First-principles data

Pt3AlGeSi [P21/c] / r²SCAN / bulk modulus B_0 173 GPa
Tl2SiO5 [#15] / DD-RSH-CAM with spin-orbit coupling / computed difference between the lowest direct and fundamental band gaps (E_dir − E_g) in DD-RSH-CAM 0.07 eV
Ca2HfZrO6 [#14] / HSE / magnetic moment 0.00 Bohr magnetons per atom
NaBaHfSbO6 [#131] / HSE / mean atomic volume 13.3 Å³ per atom
TaNbPt4 [#12] / r²SCAN / G-modulus 115 GPa / Young's modulus E 303 GPa
Cr2NbO6 [#136] / r²SCAN / bulk modulus B_0 238 GPa
LiAgGa2O4 [P-3m1] / an optimally tuned hybrid with spin-orbit coupling / computed band gap E_g 3.65 eV
FeZr6Br12 (01-12) [#148] / r2SCAN+rVV10 / surface energy γ 0.21 J/m^2
Rh2TlAs2 [#129] / r²SCAN / computed band gap E_g 0.00 eV
ZnInGeAs3 [Cm], (51-2) surface / r2SCAN+rVV10 / surface energy γ 0.76 J/m^2
Ti3Mo4 [#166] / r²SCAN / mean formation energy of a set of vacancies 2.23 eV
V2TeO7 [#19] / HSE / computed smallest direct band-gap energy E_g,dir 3.61 eV / bandgap calculated with spin–orbit coupling (SOC) 3.59 eV
Mg16TcSb7N24 [#6] / r2SCANh / ΔH_f -0.53 eV/atom
KNb2CS2 [#164] / r²SCAN / calculated density 4.89 g/cm^3 / cohesive energy of the solid 5.65 eV/atom / D(E_F) 0.213 per eV per atom
Bi2Se [P-3m1] / r2SCAN+rVV10 / bulk modulus B_0 37 GPa
ReHg7P16 [#38] / r2SCAN+rVV10 (remark: the magnetic order is undecided) / highest magnetic moment on any atom 0.87 μ_B / magnetisation μ_0M 0.00 T / magnitude of the spin polarisation of the Fermi-level density of states 0.00 %
GdHO [#62] / r²SCAN / magnetic moment 0.00 Bohr magnetons per atom
Bi25VO40 [#5] / HSE / computed band gap E_g 2.96 eV
Bi2BeV2O9 [Cmc21] / HSE / computed smallest direct band-gap energy E_g,dir 2.23 eV / bandgap calculated with spin–orbit coupling (SOC) 2.05 eV
Be4TeSe3 [#121] / HSE / computed band gap E_g 3.09 eV
BiNbO4 [Cmc21] / r²SCAN / magnetic moment 0.00 Bohr magnetons per atom
Ca3CeAgV3O13 [P-1] / r2SCAN+U / bulk modulus B_0 85 GPa
KBa3MgTa3N8 [#14] / derived from HSE06, and from the study of doping limits (r2SCAN, against HSE06's band edges) / energy difference between the n-type and p-type doping limits 0.66 eV
Ra2Zr6N9 [#14] / r²SCAN / magnetic moment 0.00 Bohr magnetons per atom
Sc2Hf7N10 [#12], point defect He_i / r²SCAN (remark: in a cell of 38 atoms) / binding energy E_b of one inserted He atom -0.74 eV / volume change on inserting one He atom 1.5 Å³
Be2PN3 [Cc] / r²SCAN / G-modulus 196 GPa / Young's modulus E 458 GPa
CaAl3 [R-3m], (10-11) surface / r²SCAN / surface energy γ 0.89 J/m^2
Er2RhSi3 [#70] / r2SCAN+rVV10 / mean atomic volume 18.6 Å³ per atom; vs experiment: Er2RhSi3 (P-62c): volume = 18.24 Å³/atom (diffraction)
MnHfO3 [Pba2], neutral O vacancy, O-rich / r2SCAN+U / ΔE_f 6.28 eV
AcAs (100) [#225] / r²SCAN / VBM depth below vacuum 3.69 eV
KBa2PCl2 [#186] / G0W0 from r2SCAN / computed G0W0 band gap 2.75 eV
MgCdZnTeO6 [Pna21] / r2SCAN+rVV10 / G-modulus 49 GPa / Young's modulus E 132 GPa